{"formula": "perovskite RbMnF3", "sg": "Pm-3m", "xc": "PBE+D3", "ion-clamped dielectric constant": 2.67, "experiment": "electronic permittivity = 2.09 (single crystal, infrared reflectivity at room temperature)"}
{"formula": "GdCd4O(BO3)3", "sg": "Cm", "case": "on the r2SCAN structure", "xc": "B3LYP", "calculated energy gap [eV]": 4.0}
{"formula": "cubic ceric oxide", "xc": "BLYP", "remark": "of the electrons alone, at long wavelengths", "n": 2.82, "birefringence magnitude": 0.000, "experiment": "refractive index = 2.33 (mean index)"}
{"formula": "AlB2-type NbB2", "sg": "P6/mmm", "xc": "revTPSS", "E_form [eV atom⁻¹]": -0.8, "experiment": "formation enthalpy = -251 kJ/mol"}
{"formula": "chalcopyrite zinc tin antimonide", "xc": "PBE0", "a [Å]": 6.315, "c-axis length [Å]": 12.664, "experiment": "a = 6.273, c = 12.546 Å (chalcopyrite, 298 K)"}
{"formula": "rhombohedral NaInSe2", "sg": "R-3m", "xc": "revPBE", "a [Å]": 4.078, "c-axis length [Å]": 21.472, "experiment": "a = 3.972, c = 20.89 Å (diffraction)"}
{"formula": "orthorhombic Rb(H2SeO3)(HSeO3)", "sg": "P2_12_12_1", "xc": "DFT-PBEsol", "atomic volume [Å³ per atom]": 14, "experiment": "volume = 13.74 Å³/atom (diffraction)"}
{"formula": "monoclinic Ba2ZnSi2O7", "sg": "C2/c", "xc": "revPBE+D3", "static dielectric constant": 10, "experiment": "static permittivity = 7.5 (ceramic, microwave frequency)"}
{"formula": "Pb2Nb2O3(SeO3)4", "sg": "C2/c", "case": "on the r2SCAN structure", "xc": "DD-r2SCANH with spin-orbit coupling", "calculated energy gap [eV]": 4.7, "experiment": "Pb2Nb2O3(SeO3)4 (monoclinic): band gap = 3.15 eV"}
{"formula": "orthorhombic bismuth sulphide", "xc": "SCAN", "a [Å]": 11.545, "unit cell dimension b [Å]": 3.996, "c-axis length [Å]": 11.142, "experiment": "a = 11.269, b = 3.972, c = 11.129 Å (diffraction, on the paper's own axes)"}
{"formula": "orthorhombic lithium metagallate (LiGaO2)", "sg": "Pna2_1", "xc": "MS2", "E_form [eV atom⁻¹]": -2.1}
{"formula": "orthorhombic antimony sulfide bromide (SbSBr)", "sg": "Pnma", "xc": "r2SCANh", "atomic volume [Å³ per atom]": 28, "experiment": "volume = 26.18 Å³/atom (diffraction)"}
{"formula": "tetragonal TiAu2", "sg": "I4/mmm", "xc": "r2SCAN0", "remark": "in its own antiferromagnetic order", "net magnetic moment μ [μ_B/atom]": 0.0}
{"formula": "orthorhombic CsTmZnTe3", "sg": "Cmcm", "xc": "r2SCANh", "atomic volume [Å³ per atom]": 36, "experiment": "volume = 34.86 Å³/atom (153 K, diffraction)"}
{"formula": "BaIrO3", "sg": "Pm-3m", "xc": "optB86b-vdW", "spin moment of iridium [Bohr magnetons]": 0.00}
{"formula": "orthorhombic CsErZnSe3", "sg": "Cmcm", "xc": "vdW-DF3-opt2", "a [Å]": 4.099, "unit cell dimension b [Å]": 15.734, "c-axis length [Å]": 10.785, "experiment": "a = 4.117, b = 15.816, c = 10.857 Å (153 K, diffraction, on the paper's own axes)"}
{"formula": "zircon gadolinium orthovanadate", "xc": "HSE06+D3", "E_form [eV atom⁻¹]": -3.1}
{"formula": "tetragonal WSi2", "sg": "I4/mmm", "xc": "HSE06+D3", "a [Å]": 3.161, "c-axis length [Å]": 7.717, "experiment": "a = 3.211 Å"}
{"formula": "triclinic KAg2SbS3", "sg": "P-1", "xc": "PBE+D3", "atomic volume [Å³ per atom]": 24, "experiment": "volume = 24.70 Å³/atom (293 K, diffraction)"}
{"formula": "Pt2Al3", "sg": "P-3m1", "xc": "DFT-PBE", "E_form [eV atom⁻¹]": -1.0, "experiment": "formation enthalpy = -475 kJ/mol (quoted from the de Boer and Pretorius compilations)"}
{"formula": "kesterite CZGeS", "xc": "DFT-PBE", "a [Å]": 5.360, "c-axis length [Å]": 10.648, "experiment": "a = 5.342, c = 10.51 Å (X-ray diffraction)"}
{"formula": "orthorhombic TmAu3", "sg": "Pmmn", "xc": "DFT-PBE", "a [Å]": 5.011, "unit cell dimension b [Å]": 6.119, "c-axis length [Å]": 5.130, "experiment": "a = 5.068, b = 6.03, c = 4.93 Å (diffraction, on the paper's own axes)"}
{"formula": "In4Se3", "sg": "Pnnm", "xc": "optB86b-vdW", "a [Å]": 12.381, "unit cell dimension b [Å]": 15.251, "c-axis length [Å]": 4.143, "experiment": "a = 15.297, b = 12.308, c = 4.081 Å (orthorhombic layered, X-ray diffraction, on the paper's own axes)"}
{"formula": "MnBr2", "sg": "P-3m1", "xc": "vdW-DF-cx", "E_form [eV atom⁻¹]": -0.8, "experiment": "formation enthalpy = -91 kcal/mol (298 K)"}